First-principles data

According to rSCAN, double perovskite AlSr$_{2}$SbO$_{6}$ (at a pressure of 10 GPa) has a calculated band gap of 3.14 eV. At the hybrid DFT (HSE06) level, SnCdO$_{2}$ (#74) shows a calculated band gap of 1.31 eV. According to hybrid DFT (HSE06), Zn$_{2}$Sn$_{3}$MgO$_{6}$ (#156) has a calculated band gap of 1.34 eV. At the DFT (r2SCAN) level, Ga4As3P (P-43m) (on the lattice of Al4As3P) shows a calculated band gap of 1.20 eV. In experiments on Ga4As3P (alloy, F-43m), the band gap is 1.72 eV (film, photoluminescence). At the hybrid DFT (HSE06) level, GeHf$_{3}$O$_{8}$ (#10) shows a calculated band gap of 4.21 eV. At the HSE06@PBE level, a 2D sheet of MoSeTe shows a calculated band gap of 1.59 eV. At the DFT (r2SCAN) level, K4Li2AsP (Amm2) (-3% biaxial strain in the (001) plane) shows a calculated band gap of 1.31 eV. At the DFT (PBEsol) level, Al$_{2}$NiPt (#123) (+1.12% shear, axes [010] and [001]) shows a calculated band gap of 0.00 eV.